DFT results

With LDA, we obtain for FeCoB2 (I-4m2) ((001)-plane biaxial strain: -2.25%, cell clamped out of plane) an average DOS within approximately ±0.2 eV of the Fermi level of 0.610 states/eV per atom, a spin polarization P close to the Fermi level of -39.46 % and a largest atomic spin magnetic moment of 1.338 μB.
With PBE0, we obtain for cubic K3Bi (under uniaxial strain of +2% in the [110] direction) a calculated Eg of 1.34 eV.
Experimentally, SiC (phase not stated) has a formation enthalpy of -15 kcal/mol (298 K). With PBEsol, we obtain for 2H-SiC (P63mc) a formation energy of -0.27 eV atom⁻¹.
With r²SCAN+SOC, we obtain for Ta2W3Ge2Si8 (Fmm2) ((001)-plane biaxial strain: +3%, cell clamped out of plane) a calculated Eg of 0.00 eV.
Calculations on Nb2AsP (Imm2) (+2% biaxial strain in the (001) plane) with RPBE yield an atomic volume of 17.6 Å3/atom.
Calculations on LaAg2 (Imma) with PBEsol yield an average DOS within approximately ±0.2 eV of the Fermi level of 0.820 states/eV per atom.
When unstrained YAlO3 (P63/mmc) is measured, the volume is 12.34 Å³/atom (diffraction). Calculations on YAlO3 (R-3c) (-2% (0001) biaxial strain) with PBE yield an atomic volume of 10.0 Å3/atom.
With r²SCAN, we obtain for MoSSe (P-6m2) a hole effective mass mh* harmonically averaged over directions of 0.753 m_0.
With LDA, we obtain for YInAl2O6 (R32) an atomic volume of 9.7 Å3/atom.
When MgZnO2 (alloy, P63mc) is measured, the band gap is 4.5 eV (film). Calculations on MgZnO2 (P3m1) with GW (G0W0@PBEsol) yield a calculated Eg^dir of 3.534 eV.
Calculations on Sr2RuTaO6 (P4/mmm) (+0.8% biaxial strain in the (001) plane) with PBEsol yield a total magnetic moment per atom of 0.10 Bohr magnetons per atom.
With PET-MAD-S 1.6 (machine-learned potential), we obtain for CsY2CAs (P4mm) an incompressibility of 27 GPa.
Calculations on ScSr2VO6 (P4/mmm) with r²SCAN yield an average DOS within approximately ±0.2 eV of the Fermi level of 0.114 states/eV per atom.
Calculations on Na6PbWO8 (P2) with AM05 yield an electron effective mass of 0.69 m_0.
With SevenNet-0 (machine-learned potential), we obtain for In5As3Sb2 (Imm2) a lowest zone-centre optic mode frequency (negative when imaginary) of 36.09 cm⁻¹.
With HSE06, we obtain for Pb3Ti2SnO9 (Cm) (+4.5% shear strain between [001] and [010]) a calculated Eg of 3.65 eV.
Calculations on HfLu (P-6m2) with PET-OMat-S (machine-learned potential) yield an atomic volume of 25.2 Å3/atom.
Calculations on Ti2PbC (P63/mmc) (-1.5% biaxial strain in the (0001) plane) with PBE yield an average DOS within approximately ±0.2 eV of the Fermi level of 0.511 states/eV per atom.
With PBE, we obtain for BaCu2PAs (I4mm) an average DOS within approximately ±0.2 eV of the Fermi level of 0.475 states/eV per atom.
Calculations on ErCoAgB2 (I-4m2) with PBEsol yield an atomic volume of 12.1 Å3/atom.
With PET-OMat-S (machine-learned potential), we obtain for In2Mn2N3Cl3 (P-6m2) an elastic tensor component C44 of 14.16 GPa.
With rev-vdW-DF2, we obtain for VMoCl4 (P2/m) an atomic volume of 19.1 Å3/atom.
In the lab, TiH2 (Fm-3m) shows a volume of 7.42 Å³/atom (diffraction). With r²SCAN, we obtain for fluorite-type TiH2 an atomic volume of 7.1 Å3/atom.
Calculations on a free-standing 2D crystal of NbWTe4 (+3% uniaxial strain along the shortest lattice vector, other dimensions fixed) with LDA yield a work function φ of 5.26 eV.
With HSE06, we obtain for In2NiF4 (I4/mmm) (remark: not the ground state) a total magnetic moment per atom of 0.29 Bohr magnetons per atom.
Calculations on LiMgPtSn (F-43m) with PBEsol yield a formation energy of -0.69 eV atom⁻¹.
Experimentally, Fe (Im-3m) has a shear modulus of 82 GPa (polycrystal, electrolytic) and a Young's modulus of 211.4 GPa (293 K, soft iron). With PBE, we obtain for Fe (Fm-3m) (remark: doubtful) an average DOS within approximately ±0.2 eV of the Fermi level of 1.711 states/eV per atom, a Fermi-surface average of vF of 3.595 10⁵ m/s, a Voigt–Reuss–Hill shear modulus of 177.3 GPa, a modulus of elasticity (Hill average) of 441.0 GPa, an elastic tensor component C11 of 428.4 GPa and an elastic tensor component C12 of 215.8 GPa.
Calculations on MnGa4 (Im-3m) with rSCAN yield a total magnetic moment per atom of 0.00 Bohr magnetons per atom.
Calculations on CdHgTe2 (P-4m2) with PBE+D3 yield an atomic volume of 34.3 Å3/atom.
Calculations on SbGa2P2As (Imm2) with PBE yield a formation energy of -0.08 eV atom⁻¹.
Calculations on Pt3PdGeSi3 (Pm) (-1.5% biaxial strain in the (100) plane) with r²SCAN yield a longest Si bond length in the first coordination shell of 2.913 Å and a strain component in the direction normal to (100) of 1.624 %.
Experimentally, HfO2 (monoclinic, P21/c) has a smallest direct gap of 5.61 eV (powder, 300 K, diffuse reflectance). Calculations on HfO2 (C2/m) with PBEsol yield a calculated Eg^dir of 5.298 eV.